Simulation summary

With PBE, we obtain for LaRu2As2(100) (space group I4/mmm) (slab thickness = 4.2 Å) (remark: doubtful: it includes the strain energy of another functional's geometry) a surface energy γ of 1.16 J m⁻².
With PBEsol, we obtain for the point defect N_S in Cd3S2Se (space group P-3m1) (1-in-8 replacement) a density of states within about 0.4 eV of the Fermi energy of 0.342 states/eV per atom.
With revPBE, we obtain for Ga3P2As(010) (space group Imm2) (slab thickness = 5.9 Å) (remark: doubtful: it includes the strain energy of another functional's geometry) a surface energy γ of 0.69 J m⁻².
Calculations on a sheet of WS2 (space group P63/mmc) (3 layers) with LDA yield an EA of 4.24 eV. In the lab, WS2 (R3m) shows an electron affinity of 3.62 eV (film, 1 layer, inverse photoemission with UPS).
With PBE, we obtain for the point defect C_N (site 2 of 4) in YSc7N8 (space group P2/m) (1-in-16 replacement) a theoretical HOMO-LUMO energy gap ΔE_HL of 0.000 eV.
With PBE, we obtain for yttrium orthoniobate (space group P2/c) a volume of 12.5 Å3/atom. As measured, YNbO4 (C2/c) has a volume of 12.36 Å³/atom (diffraction).
With PBE+D3(BJ), we obtain for a free-standing 2D crystal of SnPtS2Se2 (space group P2/m) (2-layer) (remark: doubtful) a directional harmonic mean hole mass ⟨1/m_h*⟩⁻¹ of 0.661 m_e.
Calculations on AgCu5Sn2 (space group Amm2) with PBEsol yield an enthalpy of formation of 0.01 eV per atom.
Calculations on Ta6CN2 (space group P312) with PBEsol (remark: doubtful: it includes the strain energy of another functional's geometry) yield a mixing energy relative to Ta2N and Ta2C in the P-31m structure of -30.12 meV per atom.
Calculations on a free-standing 2D crystal of BiSbTe3 (space group P2_1/m) (2-layer) with PBEsol+D3 yield a directional harmonic mean hole mass ⟨1/m_h*⟩⁻¹ of 0.203 m_e.
Calculations on a free-standing 2D crystal of gallium monosulfide (space group R3m) (2-layer) with PBE+D3 yield an EA of 3.66 eV.
With HSE06@PBE, we obtain for KAg2SbTe4 (space group I-42m) (remark: doubtful: the step to a band edge, which was taken from another method's bands, may not hold here) a theoretical smallest direct gap of 0.955 eV.
Calculations on BaZnSbF (space group P4/nmm) with PBE0 yield a theoretical largest energy gap near the Fermi level of 1.030 eV and a theoretical HOMO-LUMO energy gap ΔE_HL of 1.030 eV.
With PBE, we obtain for the point defect Zn_Al (next to 4 As) in Al2PAs (space group R3m) (1-in-16 replacement) a cell parameter a of 3.957 Å, a c of 39.14 Å, an average distance from the dopant site to its 4 nearest neighbors of 2.460 Å and a relative change in volume per atom of -0.131 %.
With r2SCAN, we obtain for a (001)-oriented film of stannic oxide (thickness ~8 Å, Hf replacing the outermost Sn atoms) an EA of 3.06 eV.
Calculations on Si2GeSn (space group P3m1) with MS2 yield a density of states within about 0.4 eV of the Fermi energy of 0.036 states/eV per atom.
Calculations on the (111) surface of Ag3Zn (space group Pm-3m) (9.2 Å film) with PET-OMAD-S (machine-learned potential) yield a surface energy γ of 1.00 J m⁻².
Calculations on aluminium oxide(11-20) (space group R-3) (slab thickness = 4.8 Å) with PBE (remark: doubtful: it includes the strain energy of another functional's geometry) yield a surface energy γ of 1.46 J m⁻². Experimentally, Al2O3 (phase not stated) has a mean surface energy of 0.905 J/m² (face).
Calculations on the point defect Al_Cd (site 2 of 4) in Cd4Se3Te (space group P3m1) (1-in-16 replacement) with r2SCAN yield a cell parameter a of 4.410 Å, a c of 14.46 Å, an average distance from the dopant site to its 4 nearest neighbors of 2.588 Å and a relative change in volume per atom of -0.035 %.
With PBE, we obtain for the neutral point defect Li_Ag (next to 1 Bi, 3 In and 10 Li) in Li4Ag2InBi (space group R3m) (32-atom supercell, referenced to the pure elements) (remark: doubtful: it includes the strain energy of another functional's geometry) a formation energy of 0.03 eV.
With optB88-vdW, we obtain for the point defect Sb_Mo in NbMoS2Se2 (space group P-6m2) (1-in-4 replacement) (remark: doubtful: the cells may differ in a second way, such as a distortion that only some of them made, so their differences needn't come from the stated change) a density of states within about 0.4 eV of the Fermi energy of 0.554 states/eV per atom.
Calculations on the (001) surface of PdNiSi2 (space group P21/m) (11.7 Å film) with r2SCAN yield a work function Φ of 4.62 eV.
Calculations on LiAgTaNbO6 (space group C2) with PBE yield a directional harmonic mean hole mass ⟨1/m_h*⟩⁻¹ of 2.434 m_e.
Calculations on In3GaN4(11-20) (space group R3m) (slab thickness = 8.6 Å) with PBEsol yield a theoretical E_gap of 0.47 eV.
Calculations on InGa3C3(11-20) (space group P-6m2) (slab thickness = 5.2 Å) with PBEsol yield a mean nearest-neighbour (NN) spacing of 2.019 Å, a height difference between the highest and lowest nuclei in the film of 3.960 Å and a minimum atomic pair distance r_min of 1.960 Å.
With r2SCAN+D3(BJ), we obtain for rock-salt MgS (space group Fm-3m) a theoretical E_gap of 3.46 eV.
Calculations on D022 tantalum trialuminide(100) (slab thickness = 11.5 Å) with LDA yield a work function Φ of 4.55 eV. As measured, TaAl3 (phase not stated) has a work function of 3 eV (1500 K, approximate).
With r2SCAN, we obtain for Al2GaAs3(010) (space group Imm2) (slab thickness = 6.1 Å) a theoretical E_gap of 0.64 eV.
With PBE, we obtain for ZnSiSb2(11-20) (space group P3m1) (slab thickness = 8.6 Å) an EA of 4.40 eV.
With PBE, we obtain for WGeSi(110) (space group I4mm) (slab thickness = 9.3 Å) a surface energy γ of 1.93 J m⁻².
Calculations on a free-standing 2D crystal of BiSbSTe2 with PBE+D3(BJ) (remark: doubtful: it includes the strain energy of another functional's geometry) yield an enthalpy of formation of -0.19 eV per atom.
Calculations on a sheet of 1T-HfS2 (space group P-3m1) (2 layers) with r2SCAN+D3(BJ) yield a mean nearest-neighbour (NN) spacing of 2.536 Å, a thickness d from the bottommost to the topmost atom of 8.767 Å and a mean layer spacing of 5.898 Å.